First-principles data

compound & space group & system & method & remark & result & observed \\
\hline
Sr$_2$CaV$_2$O$_6$ & #44 & - & PBE+U & - & cell volume per atom 13.9 Å3/atom & - \\
GaTaO4 & Cmc21 & - & SevenNet-l3i5 (machine-learned potential) & - & cell volume per atom 12.9 Å3/atom & - \\
HfSi$_2$N$_4$ & #6 & - & PBE0@PBE & - & calculated E$_g$ (direct) 4.593 eV & - \\
B2 IrAl & #221 & uniaxial strain ∥ [111]: -3%, transverse dimensions constant & DFT (LDA) & - & mean nearest-neighbor separation 2.502 Å; shortest Ir–neighbor distance in the first coordination shell 2.502 Å; longest Ir–X distance (X = first-shell neighbor) 2.570 Å & - \\
Ca$_3$Cu$_2$NiSn$_3$ & #44 & - & DFT-PBE & - & net spin moment 0.00 μ_B/atom & - \\
ordered CdSe$_{0.5}$Te$_{0.5}$ & #129 & initial space group: Pmn21 & TPSS & - & DOS within ~0.2 eV of E$_F$ 0.275 states/eV per atom & - \\
Na2HPO4 & P21 & +1% uniaxial strain along [010], other dimensions held & DFT (LDA) & - & calculated E$_g$ (direct) 4.837 eV & - \\
BaPbHf2O6 & Amm2 & - & DFT-PBEsol & - & electron effective mass m* 0.95 m0 & - \\
ordered Sc$_{0.75}$Ga$_{0.25}$N & #65 & - & DFT-PBEsol & - & Voigt–Reuss–Hill shear modulus 136.0 GPa; modulus of elasticity (Hill average) 335.9 GPa; polycrystalline Poisson's ratio ν (Hill average) 0.235; speed of sound (longitudinal, polycrystalline) 8.855 km s⁻¹; aggregate shear-wave velocity V$_S$ 5.213 km s⁻¹ & - \\
Bi$_2$FeAlO$_6$ & #146 & - & DFT-PBEsol & - & cell volume per atom 11.7 Å3/atom & - \\
HfZrVN$_3$ & #156 & same cell size and shape as HfZrNbN$_3$ & DFT-PBE & - & calculated bandgap 0.00 eV & - \\
kesterite-type Cu$_2$HgSnSe$_4$ & - & - & PBEsol+D3(BJ) & - & Voigt–Reuss–Hill shear modulus 16.69 GPa; modulus of elasticity (Hill average) 46.06 GPa; elastic constant C$_{11}$ 76.00 GPa; elastic constant C$_{12}$ 58.77 GPa; elastic constant C$_{13}$ 56.95 GPa; elastic constant C$_{33}$ 77.72 GPa & - \\
β-molybdenum digermanide & #139 & - & DFT-PBE & without LO-TO splitting & maximum zone-center phonon frequency (no LO-TO splitting) 257 cm-1 & - \\
ordered Si$_{0.125}$Ge$_{0.875}$ & #38 & applied [100]–[010] shear of +2.4% & GFN1-xTB (tight binding) & doubtful: so small a gap may close between the k-points & calculated bandgap 0.05 eV & - \\
TiMoRu$_2$ & #123 & - & DFT-PBEsol & - & B$_0$ 267 GPa & - \\
FeCoPtNi5 & P4/mmm & -2.4% uniaxial strain along [110] & PET-OMat-S (machine-learned potential) & - & E(ε) − E(0) 5.871 meV per atom; axial stress under uniaxial loading (tensile positive) -7.067 GPa & - \\
Pb6OSe5 & C2/m & - & SevenNet-0 (machine-learned potential) & without LO-TO splitting & maximum zone-center phonon frequency (no LO-TO splitting) 282 cm-1 & - \\
ScInSi$_2$O$_7$ & #15 & - & MACE-MPA-0 (machine-learned potential) & - & aggregate shear-wave velocity V$_S$ 4.004 km s⁻¹; θ$_D$^el 579.6 K & - \\
ordered W$_{0.25}$Mo$_{0.75}$S$_2$ & #187 & - & DFT (LDA) & - & electron effective mass m* 0.58 m0 & - \\
AlB2-type titanium diboride & #191 & at a pressure of 12 GPa & PW91 & - & DOS within ~0.2 eV of E$_F$ 0.121 states/eV per atom & - \\
tetragonal zirconium trialuminide & - & - & DFT-r2SCAN & - & DOS within ~0.2 eV of E$_F$ 0.253 states/eV per atom; T$_m$ 1941 K & melting point 1580 °C \\
Y$_2$NiO$_4$ & #139 & - & DFT (LDA) & doubtful: it includes the strain energy of another functional's geometry & E$_f$ -3.23 eV atom⁻¹ & - \\
Hg$_3$S$_2$Te & #156 & - & DFT-PBEsol & - & Voigt–Reuss–Hill shear modulus 13.62 GPa; modulus of elasticity (Hill average) 37.52 GPa; elastic constant C$_{11}$ 73.88 GPa; elastic constant C$_{12}$ 40.63 GPa; elastic constant C$_{13}$ 36.93 GPa; elastic constant C$_{33}$ 84.20 GPa & - \\
MoSSe & #186 & - & optB88-vdW & - & calculated bandgap 0.83 eV & MoSSe (P3m1): optical gap 1.68 eV (film, 1 layer, photoluminescence) \\